Calculated properties

MnGeN2 (space group P63/mmc) by DFT (r2SCAN) → volume 11 Å³/atom
BiLu2O2 (space group I4/mmm, tetragonal) by HSEsol → volume 19 Å³/atom
mercury(II) oxide (space group R3m, rhombohedral) by DFT-LDA → volume 16 Å³/atom; vs experimental value: HgO (Imm2): volume = 16.13 Å³/atom (diffraction)
Ag2CuSnSe4 (space group I-4) by DFT (r2SCAN) → volume 25 Å³/atom
HfVRuNi (space group P4mm) by SevenNet-l3i5 (machine-learned potential) → volume 15 Å³/atom
Fe7Si (space group I4/mmm, tetragonal) by DFT (r2SCAN) (remark: doubtful) → volume 12 Å³/atom
Ge2Mo2W (space group P4/mbm, tetragonal) by r2SCAN+SOC → volume 15 Å³/atom
IrLaSe2Y5 (space group Amm2, orthorhombic) by MACE-MPA-0 (machine-learned potential) → volume 26 Å³/atom
L12 Fe3Ga (space group Pm-3m, cubic), magnetic configuration: parallel by DFT-LDA → volume 11 Å³/atom; vs experimental value: Fe3Ga (Pm-3m): volume = 12.67 Å³/atom (diffraction)
FePt3Pd8 (space group P2/m) by EAM (force field) → volume 14 Å³/atom
Hg2MgTe5Zn2 (space group F222, orthorhombic) by DFT (r2SCAN) → volume 32 Å³/atom
Ag2Al5Cu (space group Cmmm, orthorhombic), (010) biaxial strain, ε = -1.5% by DFT (r2SCAN) → volume 15 Å³/atom
AlNi4Ru3 (space group Pmmm, orthorhombic), (001) biaxial strain, ε = -0.75% by PET-OMAD-S (machine-learned potential) → volume 12 Å³/atom
Pb6SSe4Te (space group P3m1), -1.2% biaxial strain in the (0001) plane by hybrid DFT (HSE06) → volume 29 Å³/atom
ordered Zn0.75Hg0.25Se (space group Fmm2, orthorhombic), Amm2 atomic arrangement by SevenNet-0 (machine-learned potential) → volume 25 Å³/atom
F6PtRu (space group P312, trigonal) by MACE-MPA-0 (machine-learned potential) → volume 13 Å³/atom